DFT results

With HSE06, we obtain for SnAlCo₄Mn₂ (space group C2/m) (remark: doubtful) a V/N of 14 Å³/atom. With LDA, we obtain for β-quartz germanium dioxide (space group P6₂22) a calculated Eg of 3.2 eV. As measured, GeO2 (rutile, P42/mnm) has a band gap of 4.68 eV (10 K, optical absorption). With LDA, we obtain for GeCu₂O₄ (space group C2/c) (remark: doubtful) a calculated largest eigenvalue gap in the neighborhood of the Fermi level of 0.788 eV. With HISS, we obtain for the Tl₂CaBr₄(100) surface (space group C2/m) (12.2 Å thick) an IP of 7.2 eV. Calculations on Mg4As3P5 (space group P1) with r2SCAN yield a hole conductivity effective mass (directional harmonic mean) of 0.892 m₀, a Hill shear modulus of 22.90 GPa, an E_VRH of 60.30 GPa, a ΔH_mix relative to MgP₂ (Pna21) and MgAs₂ (Pna21) of 19.38 meV atom⁻¹, a Voigt-Reuss-Hill Poisson ratio ν_VRH of 0.317 and a longitudinal sound speed in the polycrystalline material of 5.619 km/s. Calculations on the (010) surface of MgCd4Se2Te3 (space group Cm) (4.5 Å film) with HSE06 yield a calculated Eg of 2.9 eV. With mBEEF, we obtain for LiCaSn (space group P-6m2) (remark: doubtful: it includes the strain energy of another functional's geometry) a ΔHf of -0.6 eV per atom. Calculations on Zn5Hg3Se4Te4 (space group Cm) with PET-OMAD-S+D3(BJ) (machine-learned potential) yield a V/N of 26 Å³/atom. With LDA, we obtain for V(P) (q = 0) (site 4 of 6) in Ga₇P₆Sb (space group R3m) (42-site supercell, all Δμ = 0 relative to the elemental phases) (remark: doubtful: it includes the strain energy of another functional's geometry) an E_f of 3.6 eV. Calculations on silver tricyanomethanide (space group Ima2) with r²SCAN+D3(BJ) (remark: doubtful) yield a lattice parameter b of 9.578 Å. Experiment gives it a = 8.064, b = 9.777, c = 6.279 Å (single crystal, 100 K, single-crystal X-ray diffraction, on the paper's own axes). With rMS-RPBEl, we obtain for In₆P₂As₃Sb (space group P2/m) (remark: doubtful: it includes the strain energy of another functional's geometry) a ΔHf of 0.0 eV per atom. With HSE06, we obtain for La2YSn (space group P4/mmm) a ΔHf of -0.5 eV per atom. Calculations on Au₃NiAs₈ (space group R3̄) with MACE-MPA-0 (machine-learned potential) yield a bulk modulus of 91 GPa. Calculations on Sn₂SiTe₂SeS (space group Cm) with B3LYP (remark: doubtful: it includes the strain energy of another functional's geometry) yield a ΔH_mix relative to Sn₂SiSe₃S (Cm) and Sn₂SiTe₃S (Cm) of 15.3 meV atom⁻¹. Calculations on a two-dimensional structure of TiZr₂HfS₈ (space group P2) (1L nanosheet) with mBEEF yield a conduction band minimum below the vacuum level of 5.7 eV. With r2SCAN, we obtain for Mn(Cu) in CuRhSe₄ (space group P2/m) (1 in every 4 substituted) a substitution energy E_sub of -0.9 eV.